First-principles data

Within r²SCAN+rVV10, InVO$_{4}$-V ((001) in-plane biaxial strain of -1.5%) is found to have a cell volume per atom of 10.7 Å^3/atom. When unstrained InVO4 (Cmcm) is measured, the volume is 13.53 Å³/atom (diffraction). Within SCAN, LiTaSe$_{2}$ [P$\bar{6}$m2, No. 187] is found to have a cell volume per atom of 18.4 Å^3/atom. TaW3C2N2 [P3m1] was studied in GGA-PBEsol, where its elastic stiffness coefficient c$_{33}$ equals 862.2 GPa, its elastic stiffness coefficient c$_{44}$ equals 293.8 GPa, its ν$_{H}$ equals 0.240, its speed of sound (longitudinal, polycrystalline) equals 6.700 km s⁻¹, its polycrystalline transverse sound velocity equals 3.918 km s⁻¹ and its Debye temperature (elastic) equals 593.9 K. Within BLYP, cubic BP is found to have a calculated band gap E$_{g}$ of 1.56 eV. In experiments on it, the band gap is 2.0 eV (zinc blende).